Simulation summary

In experiments on BeH2 (phase not stated), the formation enthalpy is -4.6 kcal/mol (298.15 K). When alpha-BeH2 [Ibam] is calculated with r2SCAN0, the formation energy is -0.10 eV/atom.
In experiments on Co2MnSn (Fm-3m), the formation enthalpy is -62.5 kJ/mol (give or take 0.029, at 298 K, by direct synthesis calorimetry). We ran MS2 on Heusler Co2MnSn and found that its formation energy is -0.29 eV/atom.
When InRbS2 [C2/c] is calculated with PBEsol, the formation energy is -0.96 eV/atom.
As measured, In2Te3 (cubic, F-43m) has a formation enthalpy of -191 kJ/mol, or -0.396 eV/atom. When In2Te3 [Imm2] is calculated with PBE, the formation energy is -0.31 eV/atom.
We ran RPA on Au3Ho [Pmmn] (based on the r2SCAN crystal structure) and found that its formation energy is -0.74 eV/atom.
When FeB-type NiY [Pnma] is calculated with PET-OMat (a learned potential that was trained on PBE), at its own relaxed structure and not DFT's, the formation energy is -0.44 eV/atom.
When CTGS (Ca3Ga3O14Si2Ta) is calculated with r2SCAN0, the formation energy is -2.96 eV/atom.
As measured, AsGa (F-43m) has a formation enthalpy of -71 kJ/mol, or -0.368 eV/atom (298 K). We ran vdW-DF3-opt2 on ZB AsGa and found that its formation energy is -0.33 eV/atom.
In the lab, BaSe (Fm-3m) shows a formation enthalpy of -89 kcal/mol (298.15 K). We ran PBE on rock-salt BaSe [Fm-3m] and found that its formation energy is -2.08 eV/atom.
In the lab, PtSi (Pnma) shows a formation enthalpy of -120 kJ/mol, or -0.62 eV/atom (298.15 K). We ran LAK on MnP-type PtSi and found that its formation energy is -0.58 eV/atom.
We ran revPBE on Sr2YbNbO6 [P21/c] and found that its formation energy is -2.78 eV/atom.
Measurements on CZr (Fm-3m) find a formation enthalpy of -45 kcal/mol (NaCl type). When rocksalt CZr [Fm-3m] is calculated with revTPSS, the formation energy is -0.99 eV/atom.
We ran OFR2 on F2S3SnSr2 [Pnma] and found that its formation energy is -2.25 eV/atom.
When AsCu4KS4 [P21] is calculated with vdW-DF2 (remark: it relaxed far from the starting structure), the formation energy is -0.47 eV/atom.
When LiIO3 (P63) is measured, the formation enthalpy is -120.31 kcal/mol (298 K). We ran revPBE+D3 on LiIO3 [P63] and found that its formation energy is -0.94 eV/atom.
When MnNi2Sn (Fm-3m) is measured, the formation enthalpy is -118.8 kJ/mol (298 K, direct reaction calorimetry). We ran optB86b-vdW on L21 MnNi2Sn and found that its formation energy is -0.17 eV/atom.